{"formula": "Zn4Pd4La3", "sg": "Immm", "xc": "GGA-PBEsol", "heat of formation [eV/atom]": -0.7}
{"formula": "Ta12YGd3O36", "sg": "Cm", "xc": "HSE06 hybrid DFT", "computed electronic band gap [eV]": 4.9}
{"formula": "CaRh2O4", "sg": "Pnma", "xc": "r2SCAN meta-GGA", "crystal elongation from the Wulff construction": 1.07, "degree of flatness of the equilibrium particle shape": 1.05, "largest {hkl} Wulff area fraction [%]": 20, "surface energy weighted by Wulff facet area fractions [J/m2]": 1.79, "energy of formation for a particle 5 nanometres in size [eV/atom]": -1.509, "sphericity of the equilibrium crystal shape": 0.951}
{"formula": "SrBaSiS4", "sg": "Pnma", "xc": "PBEsol ΔSCF, scaled to measurement", "estimated E_abs (Ce³⁺, lowest 4f→5d) [eV]": 3.33}
{"formula": "Al7Ta6", "sg": "R-3m", "xc": "r2SCAN meta-GGA", "square root of the Fermi-surface average of v_F² [10⁵ m/s]": 3.52, "ωp (E ∥ a) [eV]": 3.84, "plasma frequency along the b axis [eV]": 3.84, "c-axis plasma energy ħω_p [eV]": 3.20}
{"formula": "double perovskite neodymium magnesium titanate", "xc": "r2SCAN meta-GGA", "heat of formation [eV/atom]": -3.5}
{"formula": "Y2HgTl", "sg": "Fm-3m", "xc": "r2SCAN meta-GGA", "volume per atom [Å³ per atom]": 26}
{"formula": "BiAs (bismuth arsenide)", "sg": "R3m", "case": "(11-20) surface plane", "xc": "rev-vdW-DF2", "γ_surf [J/m2]": 0.7}
{"formula": "2H-molybdenum(IV) sulfide", "xc": "r2SCAN meta-GGA", "fixed-lattice temperature coefficient of the bandgap dE_g/dT around 300 K using r2SCAN phonons [meV/K]": -0.195}
{"formula": "Y4N2Te2S", "sg": "C2/m", "case": "(31-2) surface plane", "xc": "r2SCAN+rVV10", "E_vac − E_VBM [eV]": 4.5}
{"formula": "ZrHf5C6", "sg": "C2/m", "xc": "r2SCAN meta-GGA", "volume per atom [Å³ per atom]": 13}
{"formula": "Mn7CoCu8O16", "sg": "P-1", "xc": "r2SCAN+U", "heat of formation [eV/atom]": -1.4}
{"formula": "PbGeS2", "sg": "R3m", "xc": "r2SCAN+rVV10", "total magnetic moment per atom [μB per atom]": 0.0}
{"formula": "Ni2FeSbO6", "sg": "R3", "xc": "r2SCAN meta-GGA", "volume per atom [Å³ per atom]": 10}
{"formula": "BeCu2GeTe4", "sg": "I-4", "xc": "r2SCAN+rVV10", "mass per unit volume [g/cc]": 5.90, "decomposition energy ΔEd (compound minus competing phases) [meV atom⁻¹]": 10, "cohesive energy [eV/atom]": 3.45}
{"formula": "Cu2PSe3", "sg": "Imm2", "xc": "r2SCAN+rVV10", "crystal elongation from the Wulff construction": 1.37, "degree of flatness of the equilibrium particle shape": 1.03, "largest {hkl} Wulff area fraction [%]": 44, "surface energy weighted by Wulff facet area fractions [J/m2]": 0.41, "energy of formation for a particle 5 nanometres in size [eV/atom]": -0.073, "sphericity of the equilibrium crystal shape": 0.90}